PPbF7 (No. 2) | evGW0@PBEsol | calculated bandgap energy 9.0 eV
ZnTe (No. 181), -1% equibiaxial strain in (10-10) | DFT-PBEsol | mean atomic volume 25 Å³/atom; vs experimental value: unstrained ZnTe (F-43m): volume = 28.22 Å³/atom (diffraction)
C10H24P2O4 (No. 12), +2% uniaxial deformation along [001] | PET-MAD-S 1.6+D3(BJ) (machine-learned potential) | E_strain 0.083 meV atom⁻¹ | uniaxial tensile stress (negative in compression) 0.098 GPa
Pb4STe3 (R-3m), +1.5% biaxial strain in the (0001) plane | DFT (r2SCAN) (remark: doubtful) | orientationally averaged effective hole mass (harmonic average) 0.175 m_0
CrMo2SiN2 (P4mm) | DFT (LDA) | DOS within ~0.2 eV of E_F 0.490 states/eV per atom
Cs3TaSe4 (I-42m) | hybrid DFT (HSE06) | mean atomic volume 51 Å³/atom
Li2CaGeSe4 (No. 121) | AM05 | mean atomic volume 23 Å³/atom
Zr2Sn (No. 140) | PET-OMat-S (machine-learned potential) | mean atomic volume 23 Å³/atom
Cu2CaSiS3Se (Cm) | vdW-DF3-opt1 | calculated bandgap energy 1.4 eV
Sn7Ga2O6 (No. 12) | hybrid DFT (HSE06) | calculated bandgap energy 0.0 eV
GdVO4 (No. 125) | HSE12s | mean atomic volume 12 Å³/atom; vs experimental value: GdVO4 (I41/amd): volume = 13.63 Å³/atom (diffraction)
Ga6AlInAs7Sb (Cm) | DFT-PBEsol | calculated direct gap E_g,dir 0.208 eV
1T-PtS2, [11-20]–[0001] shear strain: +2.25% | HSE06+D3 | mean nearest-neighbor separation 2.369 Å | shortest S nearest-neighbour distance 2.369 Å | longest S bond length in the first coordination shell 2.372 Å
Ti4TaAl5 (P4/mmm), +1.6% biaxial strain in the (001) plane | DFT-PBEsol | calculated bandgap energy 0.0 eV
Ca2GeO4 (No. 14) | SCAN | calculated direct gap E_g,dir 4.308 eV
CrTi3P4 (P2/m) | PET-OMat-S (machine-learned potential) (remark: not the ground state) | formation enthalpy -1.0 eV/atom
Y4Co3Pt (P4/mmm) | OFR2 | magnetic moment 0.2 μB per atom
Sc6Ru3Pd2 (No. 71) | SOGGA | formation enthalpy -0.6 eV/atom
Co3NiS6 (No. 148) | PET-OMat-S (machine-learned potential) | formation enthalpy -0.4 eV/atom
C5H12Se4 (I-4) | hybrid DFT (HSE06) (remark: doubtful) | effective mass of electrons 1.04 m_0
PdAl2 (No. 225), at 4 GPa | PET-MAD-S 1.6 (machine-learned potential) | mean atomic volume 17 Å³/atom
CsRb2CoO4 (I-4m2) | DFT (r2SCAN) (remark: doubtful: two programs disagree under PBEsol) | largest single-site spin moment (m_max) 2.017 Bohr magnetons
IrRuO3 (No. 221) | DFT (r2SCAN) (remark: doubtful: two programs disagree under PBEsol) | power reflection coefficient at 589 nm 34.67 % | n(589 nm) 1.961 | extinction coefficient at 589 nm 1.800
Cs4RbAuO2S (P4/mmm) | hybrid DFT (HSE06) | calculated bandgap energy 2.3 eV
MgZr2Pt9 (No. 123), -1% equibiaxial strain in (110) | DFT (r2SCAN) | DOS within ~0.4 eV of E_F 0.503 states/eV per atom | E_strain 3.853 meV atom⁻¹ | mean in-plane stress (negative in compression) -3.961 GPa
Mn2Fe9Co (No. 187) | MEAM (force field) (remark: without LO-TO splitting) | highest optical phonon frequency at Γ 292 cm-1
CrOs3 (No. 59) | r2SCAN+rVV10 | DOS within ~0.2 eV of E_F 0.761 states/eV per atom
Y3Sb2Bi (No. 164) | PET-OMat-S (machine-learned potential) | wavenumber of the lowest-lying optical phonon at the Brillouin zone centre (negative if imaginary) 38.26 cm-1
Lu4AsTe3 (Cmmm) | DFT (r2SCAN) | mean atomic volume 26 Å³/atom
Ti6O (No. 163), +1.2% equibiaxial strain in (10-10) | DFT-PBEsol | DOS within ~0.4 eV of E_F 0.859 states/eV per atom | E_strain 1.997 meV atom⁻¹ | mean in-plane stress (negative in compression) 2.209 GPa
Sr2Se3 (No. 2) | optB88-vdW | formation enthalpy -1.7 eV/atom
Cr2CdC (No. 160) | MACE-MPA-0 (machine-learned potential) | B_0 165 GPa